crystal, symmetry, case, method, remark, result, lab value
ScIn2GaN4, C2/m, -, r²SCAN, -, electron effective mass 0.15 electron masses, -
La2FeAlO6, #148, +1.5% biaxial strain in the (0001) plane, GGA-PBEsol, doubtful, largest spin moment on one atom 2.501 μB; energy relative to the unstrained cell 33.16 meV/atom, -
W6Cr7, #166, -1.5% biaxial strain in the (0001) plane, SCAN, "doubtful: the average over energy may be far from the value at the Fermi level itself, and can even change the other way", density of states within about 0.4 eV of the Fermi level 0.958 states/eV per atom, -
TiNbN2, #123, "+1.6% uniaxial strain along [001], other dimensions held", GGA-PBE, -, "energy relative to the unstrained cell 4.605 meV/atom; uniaxial stress, positive in tension 8.844 GPa", -
ordered Ga0.75Al0.25Sb0.25P0.25As0.5, #6, -, PET-MAD-S 1.6+D3(BJ) (machine-learned potential), -, volume 23.2 Å³ per atom, -
RuNi2Sn, #225, -, SCAN, -, volume 13.2 Å³ per atom, -
ordered Ge0.5Si2.5N4, #6, "-2.4% biaxial strain in the (010) plane, other dimensions held", HSE06@PBE, -, calculated smallest direct gap 5.890 eV, -
spinel magnesium gallate, #227, -1% biaxial strain in the (001) plane, SevenNet-0 (machine-learned potential), -, "energy relative to the unstrained cell 1.139 meV/atom; mean in-plane stress, positive in tension -1.716 GPa", -
BiSbTe3, -, "isolated sheet, +3% biaxial strain in its plane", DFT-LDA, -, lowest optical phonon at the zone centre (negative if imaginary) 41.64 cm⁻¹, -
hcp osmium, -, -2% uniaxial strain along [11-20], PET-OMat-S (machine-learned potential), -, volume 14.2 Å³ per atom, unstrained Os (P63/mmc): volume 13.99 Å³/atom (diffraction)
Ru2CoNiPt4, #166, on the lattice of Ru2CoNiAl4, WC, -, magnetic moment 0.35 μB per atom, -
AuGaSSe, -, isolated sheet, DFT-LDA, doubtful, work function 6.04 eV, -
LiZn, #166, at 6 GPa, GGA-PBEsol, -, calculated band gap 0.00 eV, -
Li2Mg2CO, R3m, at 1.5 GPa, PBE+D3, -, calculated band gap 0.00 eV, -
zinc silicon nitride, #160, +1.6% biaxial strain in the (0001) plane, PBE+D3(BJ), -, "energy relative to the unstrained cell 6.317 meV/atom; mean in-plane stress, positive in tension 6.052 GPa", -
Fe3Co2Ni, #123, +2% uniaxial strain along [001], EAM (force field), -, "energy relative to the unstrained cell 0.806 meV/atom; uniaxial stress, positive in tension 1.114 GPa", -